GGA-PBEsol gives ZnCuSi2O6 (Cm) a formation energy of -1.9 eV per atom.
SevenNet-l3i5 (machine-learned potential) predicts that ordered Sr2Al0.5Ga0.5TaO6 (P4/m) has a formation energy of -2.9 eV per atom.
MACE-MPA-0+D3(BJ) (machine-learned potential) predicts that an ultrathin sheet of ordered WS1.5Te0.5 (Pmn21) (1 layer) has a formation energy of -0.6 eV per atom.
PBE+D3(BJ) predicts that CdZn5S4Te2 (Cm) (remark: doubtful: it includes the strain energy of another functional's geometry) has a formation energy of -0.6 eV per atom.
vdW-DF-cx gives a sheet of In4TeSeS2 (Cm) (1 layer) a formation energy of -0.4 eV per atom.
PBE+D3 gives ε-Ag3Sn (remark: doubtful: it includes the strain energy of another functional's geometry) a formation energy of 0.0 eV per atom. As measured, it has a formation enthalpy of -18.8 kJ/mol, or -0.0486 eV per atom (extrapolated from measurements at 327 to 427 K, at 298 K, by electromotive force measurements).
r²SCAN gives PdTeSe (P213) a formation energy of -0.3 eV per atom.
SevenNet-l3i5 (machine-learned potential) gives ordered LiGeTa0.25Nb0.75O5 (Pm) a formation energy of -2.2 eV per atom.